We ran DFT-PBE on hcp Re in P63/mmc and found that its V/N is 14.9 Å³ per atom. Measurements on it find a volume of 14.71 Å³/atom (diffraction).